Calculated properties

## cubic AgMgBaN in F-43m, No. 216
DFT-PBEsol results
frequency of the lowest Γ-point optical mode (negative values denote imaginary frequencies): -168.6 cm⁻¹

## orthorhombic aluminium antimonide in Cmcm, No. 63, under uniaxial strain of -3% in the [010] direction
DFT-PBE results
frequency of the lowest Γ-point optical mode (negative values denote imaginary frequencies): 68.06 cm⁻¹

## orthorhombic Ru2SrCaO6 in Amm2, No. 38
MACE-MPA-0 (machine-learned potential) results
frequency of the lowest Γ-point optical mode (negative values denote imaginary frequencies): 104.4 cm⁻¹

## orthorhombic NiPdCoMn in Pmmm, No. 47
MACE-MPA-0 (machine-learned potential) results
frequency of the lowest Γ-point optical mode (negative values denote imaginary frequencies): 133.8 cm⁻¹

## CuPt-type GaInP2, at p = 0.5 GPa
DFT-PBEsol results
frequency of the lowest Γ-point optical mode (negative values denote imaginary frequencies): 61.52 cm⁻¹

## hexagonal AlInZr4C2 in P-6m2, No. 187
SevenNet-0 (machine-learned potential) results
frequency of the lowest Γ-point optical mode (negative values denote imaginary frequencies): 47.01 cm⁻¹

## GeSi3 in P2/m, -2.4% biaxial strain in the (100) plane, other dimensions held
SevenNet-0 (machine-learned potential) results
frequency of the lowest Γ-point optical mode (negative values denote imaginary frequencies): 99.43 cm⁻¹

## rhombohedral Zr3N in R-3c, No. 167, (0001)-plane biaxial strain: -2.25%, cell clamped out of plane
DFT-PBEsol results
frequency of the lowest Γ-point optical mode (negative values denote imaginary frequencies): 109.3 cm⁻¹

## cubic TaPb2ScSe6 in Fm-3m, No. 225
MACE-MPA-0 (machine-learned potential) results
frequency of the lowest Γ-point optical mode (negative values denote imaginary frequencies): -101.5 cm⁻¹

## CoNi2Ge6 in I4/mmm
PET-OMat-S (machine-learned potential) results
frequency of the lowest Γ-point optical mode (negative values denote imaginary frequencies): 75.16 cm⁻¹

## InB5P2Sb4 in P3m1
MACE-MPA-0 (machine-learned potential) results
frequency of the lowest Γ-point optical mode (negative values denote imaginary frequencies): 37.60 cm⁻¹

## LiH in Fm-3m, +1% biaxial strain in the (001) plane
DFT-PBEsol results
frequency of the lowest Γ-point optical mode (negative values denote imaginary frequencies): 589.0 cm⁻¹
one-third of the trace of the high-frequency dielectric tensor: 4.678
direction-averaged n(0): 2.163
optical anisotropy Δn (ne − no): -0.025
experimental value: unstrained LiH (Fm-3m): electronic permittivity 3.6 (table mostly at 300 K), refractive index 1.9847 (at 589.2 nm, 298 K, prism refraction)

## HfMoN2 in P-6m2
vdW-DF-cx results
frequency of the lowest Γ-point optical mode (negative values denote imaginary frequencies): 104.5 cm⁻¹

## orthorhombic Ge5Si in Imm2, No. 44
PET-MAD-S 1.6 (machine-learned potential) results
frequency of the lowest Γ-point optical mode (negative values denote imaginary frequencies): 80.90 cm⁻¹

## rhombohedral ZnCdS2 in R3m, No. 160
PET-MAD-S 1.6 (machine-learned potential) results
frequency of the lowest Γ-point optical mode (negative values denote imaginary frequencies): 52.95 cm⁻¹

## hexagonal LiKTe2 in P63/mmc, No. 194, at p = 0.5 GPa
PBE+D4 results
frequency of the lowest Γ-point optical mode (negative values denote imaginary frequencies): -44.83 cm⁻¹